Simulation summary

HISS run on cubic ZrAl3, under 3 GPa pressure finished: mean atomic volume = 16.5 Å3/atom; vs lab value: ZrAl3 (I4/mmm) at ambient pressure: volume 17.28 Å³/atom (diffraction)
TPSS run on Al3 Hf3 Pt1 Si2 (space group P-62m) finished: mean atomic volume = 16.6 Å3/atom
SevenNet-0+D3(BJ) (machine-learned potential) run on Ba1 F1 Mg1 O4 P1 (space group C2/c) finished: mean atomic volume = 13.5 Å3/atom
OFR2 run on Cu2 Hf1 Rh4 Zr5 (space group I4mm) finished: mean atomic volume = 17.2 Å3/atom
AM05 run on Au1 In1 Pt1 Sr1 (space group R3m) finished: mean atomic volume = 24.1 Å3/atom
r2SCAN+D3(BJ)-ATM run on Al1 As2 B1 (space group P-4m2) finished: mean atomic volume = 17.9 Å3/atom
BLYP run on Ga2 Se2 Te1 (space group I4_1md) finished: mean atomic volume = 33.3 Å3/atom; vs lab value: volume 28.26 Å³/atom (diffraction)
r2SCAN run on Ba2 Ca1 O6 W1 (space group C2/m), uniaxial [001] strain of -2% finished: mean atomic volume = 14.7 Å3/atom; vs lab value: unstrained Ba2 Ca1 O6 W1 (I4/m): volume 14.76 Å³/atom (diffraction)